Computed values

## rhombohedral S, (0001)-plane biaxial strain: +1.5%
HSE06+D3 results
remark: doubtful
harmonic mean of the directional hole effective masses: 2.855 mₑ

## Na4HgP2 (R-3m), -1.5% uniaxial strain along [0001]
DFT (r2SCAN) results
harmonic mean of the directional hole effective masses: 0.826 mₑ
strain energy: 1.437 meV per atom
uniaxial stress (tension positive): -1.317 GPa

## monoclinic iridium gold sulfide IrAuS4 (#10), (001)-plane biaxial strain: +2.25%
TASK results
remark: doubtful
harmonic mean of the directional hole effective masses: 0.871 mₑ

## cubic cesium niobium chloride CsNbCl6 (#216)
SCAN results
remark: doubtful
harmonic mean of the directional hole effective masses: 2.137 mₑ

## Cs2AgBiCl6 double perovskite (#225), (001)-plane biaxial strain: -0.75%
GLLB-SC results
harmonic mean of the directional hole effective masses: 0.493 mₑ

## monoclinic C8H4N2S2 (#14)
r²SCAN+D3(BJ) results
harmonic mean of the directional hole effective masses: 2.502 mₑ

## Pb3MgS4 (Pmm2)
MS0 results
harmonic mean of the directional hole effective masses: 0.173 mₑ

## trigonal silver hafnium nitride AgHf2N3 (#164), keeping the NaHf2N3 lattice
DFT (LDA) results
harmonic mean of the directional hole effective masses: 0.875 mₑ

## WSe2 (P-6m2)
mTASK results
harmonic mean of the directional hole effective masses: 0.905 mₑ
expt.: WSe2 (1H monolayer, P63/mmc): hole mass = 0.4 m_e (monolayer, doped, scanning SET compressibility)

## orthorhombic perovskite BaTiO3
TASK results
remark: doubtful
harmonic mean of the directional hole effective masses: 1.472 mₑ

## monoclinic Cu2SiS3 (Cc), at 5 GPa
DFT (PBEsol) results
harmonic mean of the directional hole effective masses: 0.547 mₑ

## cubic magnesium rhodium sulfide MgRh2S4 (#227)
DFT (LDA) results
harmonic mean of the directional hole effective masses: 1.484 mₑ

## monoclinic C2H3AgClN (#11), at a pressure of 1.5 GPa
rev-vdW-DF2 results
harmonic mean of the directional hole effective masses: 1.830 mₑ

## monoclinic Cs2CoSeSF (#8), +2% axial strain in the [11-20] direction
r²SCAN+rVV10 results
harmonic mean of the directional hole effective masses: 2.641 mₑ
strain energy: 2.030 meV per atom
uniaxial stress (tension positive): 1.409 GPa

## hexagonal barium aluminum oxide BaAl2O4 (#182), +2.4% [0001] uniaxial strain, lateral dimensions fixed
DFT (PBEsol) results
remark: doubtful
harmonic mean of the directional hole effective masses: 1.966 mₑ

## triclinic C12H12Cl4N2Ni (#2), keeping the C12H12Cl4N2Pd lattice
vdW-DF3-opt2 results
remark: doubtful
harmonic mean of the directional hole effective masses: 4.509 mₑ

## chalcopyrite CuGaS2, -1% axial strain in the [110] direction
DFT (r2SCAN) results
harmonic mean of the directional hole effective masses: 0.466 mₑ
strain energy: 0.663 meV per atom
uniaxial stress (tension positive): -1.052 GPa
expt.: unstrained CuGaS2 (I-42d): hole mass = 0.69 m_e (single crystal, Hall-effect analysis)

## trigonal HfSn4S4Se6 (#156)
DFT (LDA) results
harmonic mean of the directional hole effective masses: 0.643 mₑ

## Cd2Mn2SSe3 (P1)
hybrid DFT (HSE06) results
harmonic mean of the directional hole effective masses: 0.799 mₑ
largest atomic spin magnetic moment: 4.487 Bohr magnetons

## O3-NaScO2
MVS results
harmonic mean of the directional hole effective masses: 1.022 mₑ

## rhombohedral indium fluoride InF3 (#167)
DFT (r2SCAN) results
remark: doubtful
harmonic mean of the directional hole effective masses: 3.042 mₑ

## rhombohedral potassium indium selenide KInSe2 (#166)
DFT (r2SCAN) results
harmonic mean of the directional hole effective masses: 0.581 mₑ
Hill shear modulus: 21.73 GPa
VRH Young's modulus: 55.40 GPa
elastic stiffness c11: 73.77 GPa
elastic stiffness c12: 32.81 GPa

## H4MnO2Cl2 (C2/m)
mBJ results
remark: not the ground state; doubtful
harmonic mean of the directional hole effective masses: 2.610 mₑ

## tetragonal AuAlSiSe4 (#82)
DFT (PBEsol) results
harmonic mean of the directional hole effective masses: 1.097 mₑ
Hill shear modulus: 22.89 GPa
VRH Young's modulus: 58.24 GPa
elastic stiffness c11: 60.83 GPa
elastic stiffness c12: 30.83 GPa